In the lab, MgTe (P63mc) shows a volume of 32.42 Å³/atom (diffraction). We ran PET-OMat-S+D3(BJ) (machine-learned potential) on magnesium telluride (MgTe) [No. 216] and found that its volume is 33.1 Å³/atom.
When W7Cu [No. 12] is calculated with SevenNet-0 (machine-learned potential), the shear modulus (Hill average) is 37.86 GPa, the Young's modulus (Hill average) is 108.9 GPa, the Poisson's ratio (Hill average) is 0.438, the longitudinal speed of sound in a polycrystal is 4.401 km/s, the transverse speed of sound in a polycrystal is 1.458 km/s and the elastic Debye temperature is 197.1 K.
When CoRhO4 [No. 10] is calculated with vdW-DF2, the density of states within about 0.4 eV of the Fermi level is 0.948 states/eV per atom, the spin polarisation near the Fermi level is -18.75 % and the largest spin moment on one atom is 0.388 μB.
We ran r2SCAN+D3(BJ) on silicon monophosphide (SiP) [No. 164] (-1% equibiaxial strain in (0001)) and found that its strain normal to the (0001) plane is 0.849 %.